First-principles data

[rev-vdW-DF2] trigonal MoSeTe (No. 164), +1.2% (0001) biaxial strain: volume = 23 Å³/atom
[PBEsol] Ru4GeSi3 (R3), +3% biaxial strain in the (0001) plane: volume = 14 Å³/atom
[LDA] rock-salt ScAs (Fm-3m): volume = 19 Å³/atom [measured: volume = 20.39 Å³/atom (diffraction)]
[PBE] tetragonal InGaAl2N4 (No. 115): volume = 12 Å³/atom
[GFN1-xTB (tight binding)] SnSiGe2 (C2/m): volume = 25 Å³/atom
[PET-OMat-S (machine-learned potential)] L12 ScGa3 (Pm-3m): volume = 18 Å³/atom [measured: volume = 17.17 Å³/atom (diffraction)]
[SevenNet-l3i5 (machine-learned potential)] trigonal TlIn2P3 (No. 156), ε_[1-100] = +4.5%, uniaxial: volume = 28 Å³/atom
[Stillinger-Weber (force field)] Cd3HgSe4 (Pm): volume = 28 Å³/atom
[SevenNet-0 (machine-learned potential)] Sc2InGaO6 (R3): volume = 12 Å³/atom
[SevenNet-l3i5 (machine-learned potential)] orthorhombic SrHg2Si2 (No. 44), -2.4% (001) biaxial strain: volume = 23 Å³/atom
[r2SCAN] orthorhombic PbZrO3 (No. 38), -0.8% (001) biaxial strain: volume = 15 Å³/atom [measured: unstrained PbZrO3 (Amm2): volume = 14.36 Å³/atom (diffraction)]
[PBE] rhombohedral RuFe3Si4 (No. 146), +1% (0001) biaxial strain: volume = 12 Å³/atom
[SevenNet-0 (machine-learned potential)] orthorhombic HfZr2N3 (No. 71): volume = 12 Å³/atom
[PBE] rhombohedral LiCuBi2S6 (No. 146), +1.2% (0001) biaxial strain: volume = 23 Å³/atom
[PET-OMat-S (machine-learned potential)] cubic Co3NiAl4 (No. 229): volume = 12 Å³/atom
[PET-OMAD-S (machine-learned potential)] cubic Pt2Hg2O7 (No. 227), ε_[001] = +2%, uniaxial: volume = 12 Å³/atom
[PET-OMat-S (machine-learned potential)] monoclinic Nb2O5 (No. 10), ε_[010] = -1%, uniaxial: volume = 14 Å³/atom [measured: unstrained Nb2O5 (C2/c): volume = 11.91 Å³/atom (diffraction)]
[MS2] cubic RuRhAl2 (No. 225): volume = 13 Å³/atom
[EAM (force field)] rhombohedral Co2PtNi2 (No. 166): volume = 12 Å³/atom
[r2SCAN] orthorhombic Pd2SnSi (No. 31): volume = 17 Å³/atom
[PBE+D3(BJ)] AlAs: volume = 23 Å³/atom [measured: volume = 22.67 Å³/atom (diffraction)]
[SevenNet-l3i5 (machine-learned potential)] orthorhombic Li2PdO2 (No. 71): volume = 11 Å³/atom [measured: volume = 10.41 Å³/atom (diffraction)]
[PBE] monoclinic La2Fe3AlSi (No. 14): volume = 20 Å³/atom
[PBE] trigonal InGaAsSb (No. 156), -1% (0001) biaxial strain: volume = 30 Å³/atom
[PBEsol] trigonal ScInN2 (No. 156): volume = 15 Å³/atom
[PBE+D3(BJ)] cubic diamond (C), -2% (001) biaxial strain: volume = 5 Å³/atom [measured: unstrained C (Fd-3m): volume = 5.67 Å³/atom (303 K, diffraction)]
[PET-OMat-S (machine-learned potential)] orthorhombic ScMoGa2 (No. 25), -1% (001) biaxial strain: volume = 17 Å³/atom
[PBEsol] hexagonal SrHfCu10 (No. 191), -1.5% (10-10) biaxial strain: volume = 14 Å³/atom
[PET-OMAD-S (machine-learned potential)] tetragonal BaSrTi2O6 (No. 99), ε_[100] = +1.2%, uniaxial: volume = 12 Å³/atom
[GFN1-xTB (tight binding)] trigonal Ga2PAs (No. 156), P3m1 ordering, 33% unlike pairs: volume = 23 Å³/atom
[PET-OMat-S (machine-learned potential)] cubic LiMgPdAu (No. 216): volume = 16 Å³/atom
[LDA] rhombohedral Ga4As3Sb (No. 160), -1.6% (0001) biaxial strain: volume = 23 Å³/atom